Computed values

compound  space group  system  method  volume [Å³/atom]  measured
copper(III) fluoride  No. 182  -  PET-MAD-S 1.6 (machine-learned potential)  10.6  -
I₆PbTlY  No. 149  -  PBEsol  44.1  -
Ag₂AsS₃  No. 44  -  PBEsol  21.5  -
Mg₂NY  No. 166  -  PET-OMat-S (machine-learned potential)  19.4  -
SrLaPd2As2  C2/m  -  r2SCAN  23.1  -
NaYO2  I41/amd  -  LAK  13.8  NaYO2 (C2/c): volume 13.62 Å³/atom (diffraction)
BaLa₂Mg₃  No. 123  uniaxially strained by -3% along [110]  PBEsol  32.1  -
Ge4C  C2/m  -  r2SCAN  18.0  -
VNbC  R3m  -  PBEsol  12.4  -
AgH₃Pd  No. 194  -  HSE06  10.0  -
Sc3CoNi2  P4/mmm  -  PBEsol  15.0  -
Ba₃La₄O₉  No. 148  -  PBEsol  19.4  -
AsPdSr  No. 109  -  HSE06  23.4  -
1T-hafnium diselenide  -  uniaxially strained by +1.6% along [1-100]  LDA  23.4  -
Cu₉Li₂Pd  No. 164  -  r2SCAN  11.9  -
IrNi2InB  P4/mmm  -  MACE-MPA-0 (machine-learned potential)  12.9  -
GaMgY  No. 186  at a pressure of 4 GPa  PET-OMat-S (machine-learned potential)  21.4  GaMgY (P-62m) at ambient pressure: volume 22.47 Å³/atom (293 K, diffraction)
CrGe₄V₃Zr₄  No. 12  at a pressure of 10 GPa  HISS  15.5  -
AuInSb₂  No. 65  -  TM  25.1  -
Al₂CFe₂La₂  No. 12  -  HSE12s  19.1  -
CaRhNiPb2  I-4m2  -  PBEsol  21.8  -
Ge₃PbSi₃Sn  No. 6  -1% (001) biaxial strain  PBEsol  24.5  -
Mg2YAu2  I4/mmm  -  PBEsol  20.9  -
cadmium gallium selenide  No. 111  -  LDA  24.6  CdGa2Se4 (I-4): volume 25.28 Å³/atom (diffraction)
CoHf₄Mg  No. 123  -  r2SCAN  20.1  -
CaCu₂GeTe₄  No. 121  -  PBEsol  29.5  -
Ca₃SeTe₂  No. 71  -  PBEsol  29.2  -
Al4P3As  P3m1  -  HSE06  21.1  -
HfNi₂Sc  No. 65  -  PET-OMat-S (machine-learned potential)  15.9  -
CuTi₄Zn  No. 123  -  PBEsol  15.3  -
AgNi₄Sn  No. 216  -  HSE06  13.1  -
S₅Sn₄  No. 87  -  r2SCAN+D3(BJ)  24.0  -